- trigonal GeBi4Te7 (P-3m1), +3.6% uniaxial strain along [11-20]: GFN1-xTB (tight binding) E_strain 3.982 meV atom⁻¹, longitudinal stress in uniaxial tension (+) or compression (−) 1.252 GPa
- orthorhombic ordered Hf0.5Zr0.5VO4 (C222): PBEsol calculated density 5.624 g/cc, nearest-neighbor distance averaged over all atoms 1.948 Å, lattice constant a 5.436 Å, b-axis length 9.986 Å, cell length c 5.435 Å, average V-site bond length (6 nearest neighbors) 1.941 Å
- B20 MnSi (P213), +1% biaxial strain in the (001) plane, other dimensions held: PBE net magnetic moment μ 0.5 μB per atom [experiment: unstrained MnSi (cubic B20, P213): saturation moment per atom 0.2 μB (single crystal, SQUID magnetometry)]
- tetragonal Fe2Co2Pd (I4mm): LDA lattice constant a 2.700 Å, cell length c 15.56 Å, calculated density 9.841 g/cc, nearest-neighbor distance averaged over all atoms 2.411 Å, shortest Co–neighbor distance in the first coordination shell 2.336 Å, d_max from Co to its first coordination shell 2.768 Å